Compound; Symmetry; System; Functional; Remark; Result; expt.
I6PbTi; R3; -; PET-OMat-S+D3(BJ) (machine-learned potential); -; K0 12 GPa; -
MoSSe; -; 2D sheet; HSE06@PBE; -; theoretical electronic band gap 2.1 eV; -
SSeZr; -; 2D sheet; DFT (LDA); without LO-TO splitting; highest phonon wavenumber at q = 0 (without LO–TO splitting) 338 cm⁻¹; -
Hf2NbSi4V; Pmmm; same cell size and shape as Ti2NbVSi4; DFT (PBE); -; "mean distance to the closest neighbouring atom 2.559 Å; ⟨dNN⟩ (Hf site, 12-fold coordination) 2.762 Å"; -
L21 Cu2NiSn; -; -; DFT (LDA); -; "N(E) within ~0.2 eV of EF 0.412 states/eV per atom; mean Fermi speed 7.651 10⁵ m/s"; -
beta-cristobalite silica; I-42d; -; DFT (PBE); -; average volume per atom 16 Å³/atom; SiO2 (P3221): volume = 12.56 Å³/atom (diffraction)
ordered Al0.75In0.25N; Pm-3m; -2% strain applied along the [110] axis; SCAN; -; electron band mass 0.36 mₑ; -
B5N2As3; Imm2; on the lattice of B5N2P3; DFT (PBE); -; theoretical electronic band gap 0.0 eV; -
ordered Sb2Se1.5Te1.5; Pmn2_1; biaxially strained by +1% in the (010) plane; PBE+D3(BJ); -; "first-shell Sb bond distance (max.) 3.497 Å; lattice strain perpendicular to the (010) planes -0.945 %"; -
C2Cr2MoTi; P4mm; -; SevenNet-0 (machine-learned potential); -; single-crystal elastic constant C44 36.68 GPa; -
AlCoCu2; P-3m1; +0.75% strain applied along the [0001] axis; DFT (PBEsol); -; net magnetic moment μ 0.0 μB/atom; -
ordered W0.5Mo0.5S2; P-3m1; -; DFT (LDA); -; average volume per atom 17 Å³/atom; -
HfTiS4; P-3m1; +2.4% uniaxial strain along [0001], other dimensions held; optB88-vdW; without LO-TO splitting; highest phonon wavenumber at q = 0 (without LO–TO splitting) 349 cm⁻¹; -
antimony sulfoiodide; P2_1/m; -; HSE06@PBE; -; theoretical minimum vertical band gap 2.104 eV; SbSI (phase not stated): smallest direct gap = 2.03 eV (thermoabsorption)
AgCoNbO4; P4_322; -; PBE+U; -; average volume per atom 13 Å³/atom; -
Ge3Sc2Se3Te3; C2/m; -; DFT (r2SCAN); -; electron band mass 0.61 mₑ; -
AsGa2In2N3; Pmm2; -; DFT (PBEsol); -; "crystal density 6.393 g cm⁻³; mean distance to the closest neighbouring atom 2.110 Å; cell parameter a 3.559 Å; b 7.069 Å; c 5.017 Å; ⟨dNN⟩ (N site, 4-fold coordination) 2.109 Å"; -
Ba3HfO9Zr2; Cmmm; biaxially strained by +1.5% in the (001) plane; DFT (PBEsol); -; "first-shell O bond distance (max.) 2.132 Å; lattice strain perpendicular to the (001) planes -0.727 %"; -
Al5CuMoTa; P4/mmm; biaxially strained by -2% in the (001) plane; DFT (r2SCAN); -; "N(E) within ~0.2 eV of EF 0.306 states/eV per atom; energy relative to the unstrained structure 14.16 meV atom⁻¹; ⟨σ∥⟩ (tension positive) -7.904 GPa"; -
AgP2BiSe6; -; sheet; DFT (PBE); without LO-TO splitting; highest phonon wavenumber at q = 0 (without LO–TO splitting) 437 cm⁻¹; -
GeTi3; Pm-3n; -; DFT (r2SCAN); -; E_f -0.4 eV atom⁻¹; -
Ti2CrN3; C2/m; -; DFT (r2SCAN); -; "N(E) within ~0.4 eV of EF 0.411 states/eV per atom; spin polarization ratio near the Fermi energy -6.19 %; highest spin moment of any atom 2.044 μ_B"; -
BiO3Ru; P4mm; -; PBE+U; -; N(E) within ~0.2 eV of EF 0.481 states/eV per atom; -
InGaSb2; F-43m; -; DFT (PBE); -; theoretical electronic band gap 0.0 eV; Ga0.5In0.5Sb (alloy, F-43m): band gap = 0.43 eV
B1 zirconium nitride; -; under 8 GPa pressure; DFT (PBEsol); -; average volume per atom 11 Å³/atom; ZrN (Fm-3m) at ambient pressure: volume = 11.99 Å³/atom (diffraction)
Cd2Cl3Cs2I3; P-4m2; -; PET-OMat-S (machine-learned potential); -; E_f -1.3 eV atom⁻¹; -
ScSb3Te6; R3m; -; PBE+D3(BJ); doubtful: the gap is so narrow that the bands may be inverted; electron band mass 0.65 mₑ; -
AgHf2IrSn2; R3m; -1.6% strain applied along the [1-100] axis; SCAN; -; mh* (harmonic average over directions) 0.507 mₑ; -
NiV2; Fm-3m; -; LAK; -; average volume per atom 15 Å³/atom; -
tin(IV) fluoride; I4/mmm; under 2 GPa pressure; r2SCAN+D3(BJ); -; average volume per atom 12 Å³/atom; SnF4 (I4/mmm) at ambient pressure: volume = 13.01 Å³/atom (diffraction)
CuGa5S8; P-42m; -; PET-OMat-S+D3(BJ) (machine-learned potential); -; "VRH shear modulus G 33.28 GPa; VRH Young's modulus 81.96 GPa; single-crystal elastic constant C11 81.39 GPa; single-crystal elastic constant C12 45.25 GPa; single-crystal elastic constant C13 33.32 GPa; single-crystal elastic constant C33 74.01 GPa"; -
palladium ditelluride; Pa-3; -; DFT (r2SCAN); -; "polycrystalline longitudinal sound velocity 3.659 km/s; isotropic aggregate VS 1.744 km/s; elastic Debye temperature θD 200.4 K"; PdTe2 (layered transition metal dichalcogenide, P-3m1): Debye temperature = 212 K (single crystal, calorimetric, relaxation calorimetry)